Simulation summary

## Sc₂S (scandium sulfide) (P3̄m1)
rev-vdW-DF2 results
calculated band-gap energy: 0.0 eV

## C₂HgN₂O₂ (Cmce)
vdW-DF-cx results
calculated band-gap energy: 3.4 eV
expt.: optical gap = 4.4 eV (optical measurement)

## chalcopyrite CdGeP₂, +4.5% (001) biaxial strain, out-of-plane dimension fixed
HSE06 hybrid DFT results
calculated band-gap energy: 1.0 eV
expt.: unstrained CdGeP2 (chalcopyrite, I-42d): band gap = 1.8 eV (298 K)

## Ti2MnAu2CoAl2 (P-4m2)
DFT-LDA results
calculated band-gap energy: 0.0 eV

## Hf-V-Co compound Hf₃VCo₄ (P4/mmm), biaxially strained by -2% in the (001) plane
HISS results
calculated band-gap energy: 0.0 eV

## Fe-Co-Pt compound Fe₅Co₂Pt (R3m), biaxially strained by +3% in the (0001) plane
HSE06 hybrid DFT results
calculated band-gap energy: 0.0 eV

## C₄H₁₀Cl₂N₁₀Zn (C2/c), biaxially strained by +1.2% in the (001) plane
ωB97X results
calculated band-gap energy: 10.6 eV

## Ru-Ni-Cu-Al compound RuNiCu₅Al (Pmm2)
GGA-PBEsol results
calculated band-gap energy: 0.0 eV

## Ba₆As₃P (Cm)
r2SCAN meta-GGA results
calculated band-gap energy: 0.4 eV

## YSc₂Se₃ (yttrium scandium selenide) (P3̄m1)
SCAN+rVV10 results
calculated band-gap energy: 0.0 eV

## Ni-Pt-Ag-Cu compound NiPtAg₄Cu₁₀ (Pm), -1.5% strain applied along the [001] axis
HSE06 hybrid DFT results
calculated band-gap energy: 0.0 eV

## BaLaFeBiO6 (Cm)
HSE12s results
calculated band-gap energy: 0.0 eV

## Er-Li-Au compound ErLi₂Au₃ (P4/mmm), lattice fixed to that of LaLi₂Au₃
HSEsol results
calculated band-gap energy: 0.0 eV

## AuAgCl6 (P312)
rSCAN results
calculated band-gap energy: 0.5 eV

## BiO2 (C2/c), -3% biaxial strain in the (100) plane
GGA-PBEsol results
calculated band-gap energy: 1.2 eV
expt.: unstrained BiO2 (C2/c): optical gap = 2.0 eV (at an unstated temperature)

## Al₂Ag₂NiRhTi₂ (P4̄m2)
HSE06 hybrid DFT results
calculated band-gap energy: 0.0 eV

## Sn₄Te₃Se (Pm3̄m)
GGA-PBEsol results
calculated band-gap energy: 0.0 eV

## NpCl₃ (neptunium chloride) (P6₃/m)
HSE06 hybrid DFT results
calculated band-gap energy: 3.4 eV

## SnPt₃Te₈ (tin platinum telluride) (P3̄m1), biaxially strained by +1% in the (0001) plane
rev-vdW-DF2 results
calculated band-gap energy: 0.0 eV

## Mo₃NbSe₆Te₂ (P3m1), biaxially strained by -0.8% in the (0001) plane
HSE06+D3(BJ) results
calculated band-gap energy: 0.0 eV

## NaBiTi₂O₆ (sodium bismuth titanium oxide) (C2/m)
HSE06 hybrid DFT results
calculated band-gap energy: 4.1 eV
expt.: Na0.5Bi0.5TiO3 (alloy, R3c): optical gap = 3.03 eV (ceramic, direct-gap Tauc plot, UV-visible Tauc plot)

## LaNiAs₂ (lanthanum nickel arsenide) (P4/nmm)
DFT-LDA results
calculated band-gap energy: 0.0 eV

## Ba₂CaS₃ (barium calcium sulfide) (P3̄m1)
HSE06 hybrid DFT results
calculated band-gap energy: 3.1 eV

## zinc-blende CdTe (F-43m), +3% shear strain between [001] and [110]
HSE06 hybrid DFT results
calculated band-gap energy: 1.4 eV
expt.: unstrained CdTe (F-43m): band gap = 1.44 eV (298 K)

## CBr₄ (I4̄2m)
DFT-LDA results
calculated band-gap energy: 2.1 eV

## Ti-Re-Co compound Ti₄ReCo (Cmmm)
HSE06 hybrid DFT results
calculated band-gap energy: 0.0 eV

## Bi₂Ag₆SC₄O₁₆ (Fd3̄)
revM06 results
calculated band-gap energy: 0.8 eV

## Ba-Sr-La-Sn compound Ba₅SrLa₂Sn₈ (I4/mmm)
HSE12 results
calculated band-gap energy: 0.0 eV

## Y₂Co₅Sb₂ (yttrium cobalt antimonide) (P4/mmm)
HSEsol results
calculated band-gap energy: 0.0 eV

## Ba₃CaRu₂S₉ (barium calcium ruthenium sulfide) (P3̄m1)
r2SCAN meta-GGA results
calculated band-gap energy: 0.0 eV

## Mg-Ta-Rh compound MgTaRh₂ (P4/mmm)
HISS+SOC results
calculated band-gap energy: 0.0 eV

## TiLa₂N₂Se₂ (I4/mmm)
r2SCAN meta-GGA results
calculated band-gap energy: 0.6 eV